Computed values

| crystal | space group | system | measured | functional | remark | atomic volume [Å³ per atom] |
|---|---|---|---|---|---|---|
| HfAgIn | P63/mmc | - | - | r²SCAN+SOC | - | 20.0 |
| VAu3 | P4/mmm | - | - | r²SCAN | not the ground state; doubtful | 16.4 |
| ferroelectric LN | R3c | +1% biaxial strain in the (11-20) plane | unstrained LiNbO3 (R3c): volume 10.62 Å³/atom (300 K, diffraction) | N12 | - | 10.5 |
| Pt2SnPb | P-6m2 | - | - | WC | - | 21.2 |